Simulation summary

CaNi₂B₆ (Immm, no. 71), non-spin-polarized by DFT (PBE) -> modulus of elasticity in shear 111 GPa, Young's modulus (Y) 281 GPa
AlICl6 (C2/m) by r2SCAN+D4 -> volume 31.0 Å^3/atom [experimental value: AlICl6 (P21): volume = 28.75 Å³/atom (diffraction)]
WMoSe₄ (Pmma, no. 51) by r2SCAN+rVV10 -> magnetization M 0.00 μB per atom
CsPaF₆ (P3̄1c, no. 163) by r2SCAN meta-GGA -> crystal density 4.03 g/cc, decomposition energy (negative if stable) 36 meV per atom, cohesive energy per atom 5.37 eV/atom
Ca₂GeSiN₄ (Pc, no. 7) by r2SCAN meta-GGA -> crystal density 3.79 g/cc, decomposition energy (negative if stable) 13 meV per atom, cohesive energy per atom 5.09 eV/atom
La₂ScAlO₆ (C2/m, no. 12) by r2SCAN meta-GGA -> volume 12.1 Å^3/atom
Li2PbGeS4 (I-42m) by r2SCAN+rVV10 -> crystal density 4.25 g/cc, decomposition energy (negative if stable) -20 meV per atom, cohesive energy per atom 3.80 eV/atom [experimental value: density = 4.244 g/cm³ (tetragonal, 173 K, calculated from X-ray cell)]
PbSn(BO3)2 (R-3) by r2SCAN+U -> volume 12.1 Å^3/atom
Ba₂FeWO₆ (P6̄m2, no. 187) by r2SCAN+U -> crystal density 7.27 g/cc, decomposition energy (negative if stable) 146 meV per atom
K₂MoF₆ (I4/mmm, no. 139) by r2SCAN meta-GGA -> volume 16.2 Å^3/atom
BaAs (Pnma) by DFT (PBE) -> volume 32.1 Å^3/atom
NaCoPO₄ (Aem2, no. 39) by DFT (PBE) -> highest magnetic moment on any atom 2.35 μB, saturation magnetic polarisation J_s 0.00 T, min(E_non-FM) − E_FM -22 meV per magnetic atom
KSrPd2Ge2 (P21) by r2SCAN meta-GGA -> E_f -0.54 eV/atom
LiCoP₃O₉ (P2₁2₁2₁, no. 19) by r2SCAN+U -> volume 11.0 Å^3/atom
ZnGeN₂ (I4̄2d, no. 122) by HSE06, on the structure from r2SCAN+rVV10 -> ε_∞ (HSE06) 5.21
CaPdAs (P6₃/mmc, no. 194) by r2SCAN meta-GGA -> magnetization M 0.00 μB per atom